First-principles data

Ta-W compound Ta2W (space group Fmmm), (100) face, film thickness 9.7 Å
functional: DFT-LDA
remark: doubtful: it includes the strain energy of another functional's geometry
γ_surf: 3.75 J/m2

Zn2SiGeN4 (space group Pc)
functional: GGA-PBE
heat of formation: -0.58 eV per atom

β-indium monoselenide, free-standing 2D crystal, 3L
functional: PBE+D3(BJ)
valence band maximum below the vacuum level: 5.51 eV

In4PSb3 (space group P-4m2), neutral Sb-on-In antisite (Sb_In) (next to 2 P and 2 Sb), 32-atom supercell, elemental reference states
functional: GGA-PBEsol
energy of formation: 1.35 eV

WMo2C3 (tungsten molybdenum carbide) (space group P-6m2), vanadium at the W position, site fraction 1/4
functional: GGA-PBEsol
remark: doubtful: it includes the strain energy of another functional's geometry
ΔE_sub: 0.14 eV

copper(II) selenide (CuSe) (space group P6_3/mmc)
functional: GGA-PBE
density of states within about 0.2 eV of the Fermi energy: 0.648 states/eV per atom

InGaSe2 (indium gallium selenide) (space group P3m1), free-standing 2D crystal, 3L
functional: PBE+D3(BJ)
mean nearest-neighbour (NN) spacing: 2.572 Å
vertical distance between the top and bottom atoms: 21.44 Å
average layer-to-layer distance: 8.158 Å

stishovite (silica), (001) face, film thickness 5.4 Å
functional: PBE+D3(BJ)
valence band maximum below the vacuum level: 7.85 eV
experiment: SiO2 (amorphous): ionisation energy = 9.4 eV

TiTaSi4 (titanium tantalum silicide) (space group C2/m)
functional: DFT-LDA
density of states within about 0.4 eV of the Fermi energy: 0.420 states/eV per atom

A15 Ti3Ir, neutral vacancy on the Ir sublattice (V_Ir), 32-atom cell, Ir-rich growth conditions
functional: r2SCAN meta-GGA
energy of formation: 5.11 eV

La2PbSnO6 (lanthanum lead tin oxide) (space group R-3), In at the Pb position (In_Pb), site fraction 1/4
functional: PET-OMat-S (machine-learned potential)
ΔE_sub: 0.00 eV

LaIrP (lanthanum iridium phosphide) (space group I4_1md)
functional: GGA-PBE
density of states within about 0.4 eV of the Fermi energy: 0.609 states/eV per atom

CdZn4S4Te (space group R3m), (010) face, film thickness 6.0 Å
functional: GGA-PBEsol
remark: doubtful: it includes the strain energy of another functional's geometry
γ_surf: 0.44 J/m2

Co-Fe compound CoFe (space group R-3m), (11-20) face, film thickness 8.7 Å
functional: GGA-PBE
WF: 3.48 eV

TaMoS2Se2 (space group P3m1), Sb at the Ta position (Sb_Ta), site fraction 1/4
functional: PBE+D3(BJ)
density of states within about 0.4 eV of the Fermi energy: 0.249 states/eV per atom

bismuth selenochloride (BiSeCl) (space group Pnma), (010) face, film thickness 6.2 Å
functional: HSE06@PBE
electron affinity: 4.07 eV

HfSnO4 (hafnium tin oxide) (space group Cmmm), neutral vacancy on the Hf sublattice (V_Hf), 24-atom supercell, elemental reference states
functional: GGA-PBEsol
energy of formation: 17.57 eV

Mn-Fe-Co-Ni compound Mn2Fe4CoNi (space group P4mm)
functional: r2SCAN meta-GGA
volume per atom: 12.1 Å³ per atom

Ta-Nb-Tc compound TaNbTc2 (space group Fm-3m)
functional: GGA-PBE
volume per atom: 16.1 Å³ per atom

HfSn2S5Se (space group P3m1), neutral Hf-on-Sn antisite (Hf_Sn) (next to 6 S), 36-atom supercell, elemental reference states
functional: optB88-vdW
remark: doubtful: it includes the strain energy of another functional's geometry
energy of formation: -3.61 eV

Sn2SSe3 (space group Cm), free-standing 2D crystal, 2L
functional: PBE+D3(BJ)
reciprocal of the direction-averaged inverse hole effective mass: 0.350 mₑ

Si2N2O (space group Cmc21), (010) surface, 11.0 Å film
functional: GGA-PBEsol
valence band maximum below the vacuum level: 6.62 eV

PbSn4Te5 (space group I4/mmm), (110) surface, 12.9 Å film
functional: GGA-PBEsol
electron affinity: 3.69 eV

Sb3As (space group R3m)
functional: AM05
heat of formation: 0.00 eV per atom

BaSnF4 (space group P4/nmm)
functional: optB86b-vdW
calculated E_g: 3.58 eV

ZnIn2S4 (space group I41/amd), Cu substituting for Zn, 1 in 4
functional: r2SCAN meta-GGA
remark: doubtful: it includes the strain energy of another functional's geometry
ΔE_sub: 1.82 eV

SnSi6Ge7 (space group R3), C substituting for Ge (site 3 of 3), 1 in 21
functional: HSE06@PBE
remark: doubtful: the k-points may have missed a band edge, or a crossing of bands
calculated largest gap near E_F: 1.052 eV
calculated E_LUMO − E_HOMO: 1.052 eV

palladium diselenide (PdSe2) (space group Pa-3), Co at the Pd position (Co_Pd), 25% Co doping
functional: GGA-PBE
a: 6.154 Å
mean dopant–neighbour distance over the 6 closest atoms: 2.431 Å
relative change in volume per atom: -5.455 %

Pt2Mo-type MoNi2 (space group Immm), (001) face, film thickness 11.4 Å
functional: GGA-PBEsol
density of states within about 0.2 eV of the Fermi energy: 1.046 states/eV per atom

SnSiO4 (space group Cmmm), (010) surface, 9.7 Å film
functional: GGA-PBE
electron affinity: 5.59 eV

tellurite (tellurium dioxide), free-standing 2D crystal, 1L
functional: HSE06@PBE
calculated E_g: 3.65 eV
experiment: TeO2 (Pbca): band gap = 3.66 eV (nanostructure, 2 layers, scanning tunnelling spectroscopy)

B1 indium phosphide, (110) face, film thickness 5.8 Å
functional: GGA-PBEsol
density of states within about 0.2 eV of the Fermi energy: 0.642 states/eV per atom